Simulation summary

| Crystal | Space group | Case | Theory | Result | experiment |
|---|---|---|---|---|---|
| Sr$_{4}$Bi$_{2}$O (strontium bismuth oxide) | I4mm | - | mBEEF | computed smallest direct gap 1.393 eV | - |
| SrCa$_{2}$S$_{3}$ (strontium calcium sulfide) | P$\bar{3}$m1 | - | HSE | computed smallest direct gap 4.176 eV; harmonic average of the effective mass of holes over crystal directions 0.507 m₀ | - |
| ordered Sn$_{0.125}$Ge$_{0.125}$Si$_{0.75}$ | Pmm2 | - | HSE | computed smallest direct gap 0.857 eV | - |
| ZnSiSb$_{2}$ | I$\bar{4}$2d | biaxially strained by +0.5% in the (100) plane | TASK | computed smallest direct gap 1.391 eV | - |
| NaAl$_{2}$S$_{3}$I | Cm | ε$_{biax}$ = -2.25% in the (001) plane, all other strains zero | DFT-LDA | computed smallest direct gap 2.284 eV | - |
| Ga$_{2}$NAs | P$\bar{4}$m2 | +4.5% [110]/[001] shear strain | SCAN0 | computed smallest direct gap 1.375 eV | - |
| AgTaO$_{3}$ (silver tantalate) | C2/m | biaxially strained by -0.8% in the (010) plane | HSE | computed smallest direct gap 3.323 eV | - |
| Rb$_{2}$AsOF$_{5}$ | I4mm | biaxially strained by +0.5% in the (110) plane | HISS | computed smallest direct gap 6.519 eV | - |
| LaInO3 | P63/mmc | +2.4% biaxial strain in the (0001) plane, other dimensions held | GGA-PBEsol | computed smallest direct gap 2.236 eV | - |
| ordered ZnS$_{0.5}$Se$_{0.5}$ | P3m1 | +0.75% uniaxial deformation along [0001] | DFT-LDA | computed smallest direct gap 1.477 eV | - |
| Ba2LaTaO6 | C2/m | -3% biaxial strain in the (001) plane | HSE | computed smallest direct gap 5.276 eV | - |
| montroydite (HgO) | Pnma | +2.25% shear strain between [100] and [001] | HSE12 | computed smallest direct gap 3.457 eV | - |
| Ca5AsP7 | Cm | - | evGW0@r2SCAN | computed smallest direct gap 2.173 eV | - |
| Ga$_{2}$AlBAs$_{4}$ | I$\bar{4}$2m | at the lattice parameters of Ga$_{2}$AlBP$_{4}$ | r2SCAN+SOC | computed smallest direct gap 1.028 eV | - |
| Hg$_{4}$MgSe$_{4}$Te | Imm2 | - | HSE | computed smallest direct gap 0.342 eV | - |
| NaTaOCl$_{4}$ | C2 | - | DD-r2SCANH+SOC | computed smallest direct gap 5.096 eV | - |
| Zn$_{2}$HfSnO$_{6}$ (zinc hafnium tin oxide) | R3 | - | evGW0@r2SCAN | computed smallest direct gap 4.842 eV | - |
| wurtzite magnesium selenide | P6$_{3}$mc | biaxially strained by +0.75% in the (11$\bar{2}$0) plane | HSE | computed smallest direct gap 3.632 eV | unstrained MgSe (zinc blende, F-43m): band gap = 4.05 eV (300 K) |
| LiInSe$_{2}$ (LISe) | P$\bar{4}$m2 | - | LMBJ | computed smallest direct gap 2.301 eV | LiInSe2 (Pna21): band gap = 2.83 eV (300 K, UV-vis-NIR transmission) |
| ordered Mg$_{0.25}$Zn$_{0.75}$S | P3m1 | - | evGW0@r2SCAN | computed smallest direct gap 4.038 eV | Mg0.25Zn0.75S (alloy, P63mc): band gap = 3.95 eV (film, 300 K, optical transmission) |
| HgGeF$_{6}$ | R$\bar{3}$ | - | HSE | computed smallest direct gap 4.883 eV | - |
| Mg3Zn3Te5Se | Cm | - | SCAN0 | computed smallest direct gap 2.872 eV | - |
| Na$_{2}$CdGeTe$_{2}$Se$_{2}$ | C2 | - | HSE | computed smallest direct gap 1.644 eV; harmonic average of the effective mass of holes over crystal directions 1.207 m₀ | - |
| Rb$_{5}$CuSbAs | R3m | - | rev-vdW-DF2 | computed smallest direct gap 0.704 eV | - |